Formula; Symmetry; Case; expt.; Theory; Remark; Result
BaAuNiF6; No. 5; -; -; HSE; doubtful: two programs disagree under PBEsol; unit-cell parameter b 9.514 angstrom
KTeOF3; No. 4; Bi atom occupying a Te lattice site, 1 in 4; -; GGA-PBEsol; doubtful; "unit-cell parameter b 4.665 angstrom; volume change per atom -1.675 %"
AgC4N3; Ima2; -; a = 8.064, b = 9.777, c = 6.279 Å (single crystal, 100 K, single-crystal X-ray diffraction, on the paper's own axes); r²SCAN+D3(BJ); doubtful; unit-cell parameter b 9.578 angstrom
AgGaO2; No. 33; -; a = 5.562, b = 7.147, c = 5.469 Å (293 K, diffraction, on the paper's own axes); r²SCAN; -; unit-cell parameter b 7.161 angstrom
MgV2O6; No. 12; H atom occupying an O lattice site (2-fold site), 1 in 36; -; GGA-PBEsol; -; unit-cell parameter b 3.513 angstrom
Sr10Si10O; No. 12; -; -; r²SCAN; -; "unit-cell parameter b 12.88 angstrom; c 4.839 angstrom"
ZnN6; No. 5; -; -; HSE; doubtful; unit-cell parameter b 5.781 angstrom
CaPdP; No. 38; -; -; r²SCAN; -; "unit-cell parameter b 4.074 angstrom; c 7.061 angstrom; crystal density 4.943 g/cm³; average nearest-neighbor distance ⟨dNN⟩ 2.613 angstrom; average nearest-neighbor distance around P (CN = 3) 2.353 angstrom"